How well do first-principles methods describe Ca3Mg2Ni13 (R-3m)?

Lattice constant a. Calculations give 4.924 Å with DFT-PBE. In the lab it is 4.978 Å (X-ray diffraction).

Lattice constant c. Calculations give 36.11 Å with DFT-PBE. Measurements give 36.18 Å (X-ray diffraction).